Computed values

NbRhSn (#216)
functional: r2SCAN meta-GGA
VRH shear modulus G: 70.48 GPa
Young's modulus E in the Hill approximation: 185.8 GPa
elastic stiffness constant C<sub>11</sub>: 258.8 GPa
elastic stiffness constant C<sub>12</sub>: 126.0 GPa
elastic stiffness constant C<sub>44</sub>: 73.38 GPa

Cu<sub>2</sub>InAlS<sub>4</sub> (#121)
functional: DFT-LDA
remark: doubtful: it includes the strain energy of another functional's geometry
ΔH<sub>f</sub>: -0.76 eV/atom

Ir<sub>2</sub>Co<sub>4</sub>AlGa<sub>5</sub> (#139)
functional: optPBE-vdW
ΔH<sub>f</sub>: -0.33 eV/atom

MoAs<sub>2</sub> (#12), (001)-plane biaxial strain: +0.8%
functional: PET-MAD-S 1.6 (machine-learned potential)
average volume per atom: 17.4 Å3/atom
experimental value: unstrained MoAs2 (C2): volume 16.77 Å³/atom (diffraction)

CdIn<sub>4</sub>P<sub>4</sub>S (#160)
functional: DFT (PBEsol)
electron effective mass: 0.05 m₀

BaZnGe (#194)
functional: HISS
theoretical bandgap: 0.00 eV

In<sub>4</sub>Si<sub>3</sub>GeO<sub>14</sub> (#6)
functional: DFT (PBEsol)
remark: without LO-TO splitting
maximum zone-center phonon frequency (no LO-TO splitting): 1036 cm-1

WSi<sub>2</sub>C<sub>3</sub> (#186)
functional: HSE12+SOC
average volume per atom: 11.1 Å3/atom

Ga<sub>2</sub>Se<sub>5</sub> (#87)
functional: HSE06 hybrid DFT
ΔH<sub>f</sub>: -0.44 eV/atom

2H-YCuO<sub>2</sub> (#194), [11-20], [1-100] shear strain component = +2.4%
functional: DD-r2SCANH+SOC
theoretical bandgap: 4.50 eV
experimental value: unstrained YCuO2 (phase not stated): optical gap 3.5 eV

VSi<sub>2</sub> (#70)
functional: r2SCAN+rVV10
N(E) within ~0.2 eV of E<sub>F</sub>: 0.423 states/eV per atom

Be<sub>4</sub>Se<sub>3</sub>O (#215)
functional: HSE06 hybrid DFT
average volume per atom: 14.0 Å3/atom

In<sub>3</sub>Ga<sub>2</sub>AsP<sub>4</sub> (#160)
functional: HISS
theoretical direct band gap: 1.258 eV

Rb<sub>5</sub>AuO<sub>2</sub>Te (#123)
functional: HISS
theoretical direct band gap: 2.830 eV
VRH shear modulus G: 10.29 GPa
Young's modulus E in the Hill approximation: 26.80 GPa
elastic stiffness constant C<sub>11</sub>: 40.33 GPa
elastic stiffness constant C<sub>12</sub>: 9.00 GPa
elastic stiffness constant C<sub>13</sub>: 14.64 GPa

SnSiGe<sub>2</sub> (#115)
functional: r2SCAN meta-GGA
remark: doubtful: it includes the strain energy of another functional's geometry
ΔH<sub>f</sub>: 0.07 eV/atom

BaHgSe<sub>2</sub> (#38)
functional: r2SCAN+D3(BJ)+SOC
average volume per atom: 31.1 Å3/atom
experimental value: BaHgSe2 (Pmc21): volume 30.76 Å³/atom (153 K, diffraction)